GGA-PBEsol gives Lu₂Si₂O₇ [C2/m, No. 12] an E_form of -3.30 eV per atom.

vdW-DF-cx gives a sheet of SnSTe [P3m1, No. 156] (2-layer) a cleavage energy Ecl of 0.42 J/m2.

GGA-PBE predicts that a (10-10) film of LiAg (thickness: approx. 8 Å) has a work function Φ of 3.39 eV.

GGA-PBEsol predicts that a neutral O interstitial in Ti3WSi8 [C2] (36-atom cell) has a density of states within about 0.4 eV of the Fermi energy of 0.380 states/eV per atom.

PET-OMat-S (machine-learned potential) predicts that the point defect Au_{P}⁰ in Na₄AuCuP₂ [C2/m, No. 12] (supercell size: 32 atoms, reference: pure elements) has an E_f of 1.59 eV.

GGA-PBEsol predicts that Ba₃SrSn₄O₈ [P1, No. 1] has a volumetric mass density of 6.062 g/cm³, an average nearest-neighbor distance of 2.222 Å, a unit cell dimension a of 5.191 Å, a unit-cell edge length b of 5.397 Å, a cell length c of 10.79 Å and a mean separation ⟨d⟩ between barium and its 6 closest neighbors of 2.794 Å.

r²SCAN predicts that TaNb₂Al₉ [Immm, No. 71] has a unit cell dimension a of 3.832 Å, a unit-cell edge length b of 8.546 Å and a cell length c of 11.49 Å.

GGA-PBEsol predicts that a (112̄0)-oriented surface of MgGeN₂ [P3m1, No. 156] (d_slab = 4.8 Å) has a calculated bandgap of 0.91 eV. When MgGeN2 (Pna21) is measured, the band gap is 4.28 eV (film, optical transmittance).

HSE gives a (001)-oriented surface of CaCl2-type CaBr₂ (d_slab = 8.6 Å) a CBM depth below vacuum of 1.99 eV.

PET-OMat-S+D3(BJ) (machine-learned potential) predicts that W2MoS5Se [Cm] has an E_form of -0.91 eV per atom.

GGA-PBE gives the point defect v_{Cu}⁰ in Sr₂CuAsO₆ [Fm3̄m, No. 225] (supercell size: 40 atoms, reference: pure elements) (remark: doubtful: it includes the strain energy of another functional's geometry) an E_f of 2.79 eV.

GGA-PBE predicts that a (110)-oriented surface of C11b WSi₂ (d_slab = 9.1 Å) has a density of states within about 0.2 eV of the Fermi energy of 0.509 states/eV per atom.

HSE gives a sheet of SnO [Pmn21] (4 layers) a calculated bandgap of 2.35 eV. Experimentally, SnO (P4/nmm) has an optical gap of 4.2 eV (nanostructure, 1 layer, electron energy-loss onset).

PET-MAD-S 1.6 (machine-learned potential) predicts that Ge₃Sn₃P₆N₂ [P6̄, No. 174] has an E_form of 0.06 eV per atom.

GGA-PBEsol gives a (100)-oriented surface of orthorhombic ZnGeN₂ (d_slab = 10.9 Å) an average nearest-neighbor distance of 1.851 Å, a film thickness (nucleus to nucleus) of 9.341 Å and a shortest interatomic distance of 1.755 Å.

GGA-PBE predicts that the point defect Mg_{Sc} in ScAlSb₂ [R3m, No. 160] (substituted fraction x = 1/7) has a unit cell dimension a of 4.431 Å, a cell length c of 23.29 Å, a mean distance between the dopant and its 4 nearest neighbours of 2.850 Å and a lattice volume change on a per-atom basis of -0.528 %.